DFT results

LAK predicts that L11-ordered AuCu has a volume of 16.0 Å³/atom. Measurements on AuCu (P4/mmm) find a volume of 14.39 Å³/atom (diffraction).
WC predicts that ThTeF2 in Pmmn, no. 59 (uniaxial strain ∥ [001]: -1.6%) has a computed band gap of 1.26 eV.